Calculated properties

TASK run on BaGaBO3F2 (P6_3/m, hexagonal) finished: calculated largest gap near EF = 7.449 eV, calculated HOMO-LUMO gap = 7.449 eV
DFT-HSE06 run on cesium silver arsenide (Cs2AgAs) (Cmcm, orthorhombic), neutral vacancy on the silver sublattice, 32-atom host supercell finished: calculated largest gap near EF = 0.858 eV, calculated HOMO-LUMO gap = 0.258 eV, total spin magnetic moment of the cell = 1 Bohr magnetons, maximum local spin moment = 0.239 Bohr magnetons
DFT-r2SCAN run on chalcopyrite-type CuPN2, gold substitutional on phosphorus, substitution level 1/8 finished: calculated largest gap near EF = 1.960 eV, calculated HOMO-LUMO gap = 0.000 eV
r2SCAN0 run on wurtzite CdS (P63mc), Ca substituting for Cd, 1 in 18 finished: calculated largest gap near EF = 3.266 eV, calculated HOMO-LUMO gap = 3.266 eV [expt.: undoped CdS (P63mc): band gap = 2.4 eV (295 K)]
HSEsol run on In2Ga4P3As3 (P1, triclinic) finished: calculated largest gap near EF = 0.960 eV, calculated HOMO-LUMO gap = 0.960 eV
r2SCAN+D3(BJ) run on In7GaSe6S2 (Pm) finished: calculated largest gap near EF = 0.999 eV, calculated HOMO-LUMO gap = 0.999 eV
DFT-HSE06 run on Pb2SeTe (Pmmn, orthorhombic), neutral tellurium-on-selenium antisite defect, 32-atom host supercell finished: calculated largest gap near EF = 0.377 eV, calculated HOMO-LUMO gap = 0.377 eV [expt.: undoped PbSe0.5Te0.5 (alloy, Fm-3m): band gap = 0.3 eV (300 K, optical gap)]
B3LYP run on Pb7S5SeTe (Imm2, orthorhombic) finished: calculated largest gap near EF = 1.168 eV, calculated HOMO-LUMO gap = 1.168 eV
DFT-HSE06 run on indium aluminum phosphide (In5AlP6) (Pmm2, orthorhombic), neutral vacancy on the phosphorus sublattice (site 3 of 4), 24-atom host supercell (remark: doubtful: a hybrid seldom loses a moment, so this one has probably kept a false state from its start) finished: calculated largest gap near EF = 0.946 eV, calculated HOMO-LUMO gap = 0.000 eV, total spin magnetic moment of the cell = 0.000 Bohr magnetons, maximum local spin moment = 0.000 Bohr magnetons
DFT-PBEsol run on KTlCl2 (R-3m), neutral K vacancy, 28-atom cell finished: calculated largest gap near EF = 3.436 eV, calculated HOMO-LUMO gap = 0.000 eV
DFT-HSE06 run on In2GaAlP4 (Amm2), S substituting for P (next to 2 Ga and 2 In), 1 in 24 finished: calculated largest gap near EF = 1.703 eV, calculated HOMO-LUMO gap = 0.000 eV [expt.: undoped Al0.25Ga0.25In0.5P (alloy, F-43m): band gap = 2.25 eV (disordered alloy, at direct-indirect crossover composition)]
DD-r2SCANH run on Hf2SnGeO8 (Cmm2) finished: calculated largest gap near EF = 5.361 eV, calculated HOMO-LUMO gap = 5.361 eV
evGW0@r2SCAN run on lithium aluminum gallium oxide (Li3AlGa2O6) (C2/m, monoclinic), neutral aluminum-on-gallium antisite defect, 36-atom host supercell finished: calculated largest gap near EF = 7.650 eV, calculated HOMO-LUMO gap = 7.650 eV
DFT-HSE06 run on Li2LaYTe4 (P2/m), Zn substituting for Li (site 2 of 2), 1 in 8 finished: calculated largest gap near EF = 1.345 eV, calculated HOMO-LUMO gap = 0.000 eV
RS-DDH run on tausonite (SrTiO3) finished: calculated largest gap near EF = 3.497 eV, calculated HOMO-LUMO gap = 3.497 eV [expt.: band gap = 3.2 eV (298 K)]
DFT-HSE06 run on Ga3AlP2As2 (Fmm2, orthorhombic), silicon substitutional on phosphorus, substitution level 1/8 finished: calculated largest gap near EF = 1.525 eV, calculated HOMO-LUMO gap = 0.000 eV